Calculated properties

Q: What does r2SCAN+rVV10 give for monoclinic Sr$_3$As$_8$P$_6$ (space group P2$_1$/c, monoclinic)?
A: The V/N is 25.0 Å³/atom.

Q: What does r2SCAN+rVV10 give for BiThI (space group P4/nmm)?
A: The V/N is 33.0 Å³/atom.

Task: estimate the DFT (r2SCAN) result for tetragonal NaGe (space group P4/mmm, tetragonal).
Answer: V/N 20.1 Å³/atom

Q: What does DFT (r2SCAN) give for triclinic TlC$_4$N$_3$ (space group P-1, triclinic)?
A: The V/N is 18.9 Å³/atom.

Task: estimate the DFT (r2SCAN) result for trigonal Zr(HPO$_3$)$_2$ (space group P-3m1, trigonal).
Answer: V/N 13.1 Å³/atom
Experiment gives it a volume of 12.89 Å³/atom (diffraction).

Q: What does r2SCAN+rVV10 give for orthorhombic K$_2$O$_2$ (space group Immm, orthorhombic)?
A: The V/N is 18.5 Å³/atom.
In experiments on K2O2 (Cmce), the volume is 19.10 Å³/atom (diffraction).

Q: What does DFT (r2SCAN) give for hexagonal TiAuAl (space group P6$_3$/mmc, hexagonal)?
A: The V/N is 16.4 Å³/atom.

Task: estimate the DFT (r2SCAN) result for tetragonal YbCoSi$_3$ (space group I4mm, tetragonal).
Answer: V/N 15.2 Å³/atom

Q: What does DFT (r2SCAN) give for Sc2N (space group P-3m1)?
A: The V/N is 16.1 Å³/atom.

Q: What does DFT (r2SCAN) give for Cu4Zn3Ge (space group Im-3m)?
A: The V/N is 12.8 Å³/atom.

Q: What does r2SCAN+rVV10 give for SrThTe4 (space group P21)?
A: The V/N is 32.0 Å³/atom.

Q: What does r2SCAN+rVV10 give for Rb2Au3 (space group Immm)?
A: The V/N is 28.3 Å³/atom.
In experiments on it, the volume is 28.51 Å³/atom (diffraction).